{"compound": "La₂O₂Se", "space_group": "No. 164", "system": "+2.25% uniaxial strain along [0001]", "method": "BLYP", "calculated minimum direct band gap [eV]": 2.342}
{"compound": "cuprite Cu₂O", "measured": "band gap 2.1 eV (298 K)", "method": "GW (G0W0@LDA)", "calculated minimum direct band gap [eV]": 1.404}
{"compound": "antifluorite Be₂C", "system": "-0.8% uniaxial strain along [111]", "method": "GW (G0W0@PBE)", "calculated minimum direct band gap [eV]": 5.244}
{"compound": "ZnMgO₂", "space_group": "No. 187", "system": "-2% biaxial strain in the (0001) plane", "measured": "ZnMgO2 (alloy, P63mc): band gap 4.5 eV (film)", "method": "HSE06@PBE", "calculated minimum direct band gap [eV]": 3.906}
{"compound": "zinc-blende BP", "space_group": "F-43m", "system": "-1% uniaxial strain along [110]", "measured": "BP (F-43m): smallest direct gap 4.25 eV (film, photo- and electroreflectance)", "method": "GW (G0W0@PBE)", "calculated minimum direct band gap [eV]": 4.164}
{"compound": "cubic BN", "system": "-1% biaxial strain in the (111) plane", "measured": "BN (hexagonal (layered), P63/mmc): smallest direct gap 6.42 eV (film, 300 K, photocurrent excitation spectroscopy)", "method": "HSE06@PBE", "calculated minimum direct band gap [eV]": 10.44}
{"compound": "CdS", "space_group": "No. 194", "measured": "CdS (P63mc): band gap 2.42 eV (bulk)", "method": "DFT-HSE06", "calculated minimum direct band gap [eV]": 1.442}
{"compound": "HgCdS₂", "space_group": "No. 156", "method": "DFT-HSE06", "calculated minimum direct band gap [eV]": 0.885}
{"compound": "Al₂AsSb", "space_group": "No. 115", "system": "-1% biaxial strain in the (001) plane", "method": "DFT-PBE", "calculated minimum direct band gap [eV]": 0.745}
{"compound": "cristobalite-type BAsO₄", "method": "DFT-HSE06", "calculated minimum direct band gap [eV]": 7.153}
{"compound": "cubic BAs", "system": "-1.2% biaxial strain in the (111) plane", "measured": "unstrained BAs (F-43m): smallest direct gap 4.12 eV (298 K, ellipsometry)", "method": "DFT-HSE06", "calculated minimum direct band gap [eV]": 3.972}
{"compound": "NaSbF6", "space_group": "Fm-3m", "method": "DFT-PBEsol", "calculated minimum direct band gap [eV]": 5.017}